Simulation summary

HfSi2C3 (space group Imm2), (100) surface, 8.0 Å film / HISS / calculated direct band gap 1.924 eV
Ge2Si5 (space group C2/m), (100) surface, 15.7 Å film, hydrogen-capped / DFT-PBEsol / calculated direct band gap 0.764 eV
AgAlS2 (space group R-3m) / HSEsol / calculated direct band gap 3.087 eV; vs experimental value: AgAlS2 (I-42d): band gap = 3.13 eV (single crystal, room-temperature gap)
In3AlN3P (space group Cm), (010)-oriented surface, 7.1 Å thick film / DFT-PBEsol / calculated direct band gap 0.766 eV
BaBe2N2 (space group I4/mcm), (101) surface, 7.0 Å film / hybrid DFT (HSE06) / calculated direct band gap 2.421 eV
Al5PSb4 (space group I-4) / mTASK / calculated direct band gap 2.622 eV
Sr2MgBi2 (space group Cmc2_1), (110)-oriented surface, 9.4 Å thick film / HISS / calculated direct band gap 1.013 eV
B4PAs2Sb (space group R3m), (11-20) surface, 8.5 Å film / hybrid DFT (HSE06) (remark: doubtful) / calculated direct band gap 1.304 eV
Y2CF2 (space group P-3m1), (11-20)-oriented surface, 10.9 Å thick film / hybrid DFT (HSE06) / calculated direct band gap 1.888 eV
In2PBi (space group I-42d), (110)-oriented surface, 8.9 Å thick film / GW (G0W0@r2SCAN) / calculated direct band gap 1.482 eV
PtTeCl2 (space group P-1), ultrathin sheet, number of layers: 4 / N12-SX / calculated direct band gap 1.946 eV
MgY2GeO6 (space group R-3), (11-20)-oriented surface, 5.4 Å thick film / HISS / calculated direct band gap 5.629 eV
Ga2AlB2As5 (space group Cm), (010)-oriented surface, 5.6 Å thick film / hybrid DFT (HSE06) / calculated direct band gap 0.822 eV
Cd5S2Se3 (space group C2), (100)-oriented surface, 9.5 Å thick film / hybrid DFT (HSE06) / calculated direct band gap 1.877 eV
Cs3BAs2 (space group C2/c) / EV93 / calculated direct band gap 1.994 eV
SbSeCl (space group P6_3mc), ultrathin sheet, 1 ML / GW (G0W0@HSE06) / calculated direct band gap 3.271 eV
Zn4S3Te (space group R3m), (11-20)-oriented surface, 7.8 Å thick film / DFT-PBEsol / calculated direct band gap 1.961 eV
In3Al2PSb4 (space group Cm), (010)-oriented surface, 8.8 Å thick film / hybrid DFT (HSE06) / calculated direct band gap 1.556 eV
RbMgAgTe2, (100) film, about 9 Å thick, with Se for the outermost Te / PBEsol+D3 / calculated direct band gap 1.139 eV
CdZn4S2Te3 (space group R3m), (11-20) surface, 8.3 Å film / HISS+SOC / calculated direct band gap 2.779 eV
CoI3 (space group R-3), ultrathin sheet, number of layers: 3 / GW (G0W0@r2SCAN) / calculated direct band gap 2.312 eV
CaAl2Te4 (space group I422) / sX-LDA / calculated direct band gap 1.730 eV
Ba2CaAg2S4 (space group C2/m), (010)-oriented surface, 4.0 Å thick film / HSE12 / calculated direct band gap 2.976 eV
KHO (space group P2_1/c), (010)-oriented surface, 7.9 Å thick film / r2SCAN+rVV10 / calculated direct band gap 3.536 eV